Calculated properties

Compound  Symmetry  Theory  Result  experiment
molybdenite (molybdenum disulfide)  P63/mmc, #194  r2SCAN+rVV10  total magnetic moment per atom 0.00 Bohr magnetons per atom  -
Na2PtO3  C2/m, #12  r²SCAN  atomic volume 11.2 Å3/atom  Na2PtO3 (C2/c): volume = 11.23 Å³/atom (diffraction)
LuHf5CoTe2  Amm2, #38  r2SCAN+rVV10  total magnetic moment per atom 0.00 Bohr magnetons per atom  -
Li2MgH4  I4/mmm, #139  r2SCAN+rVV10  ρ_calc 0.98 g/cc; energy relative to competing phases 136 meV atom⁻¹; cohesion energy 2.32 eV atom⁻¹  -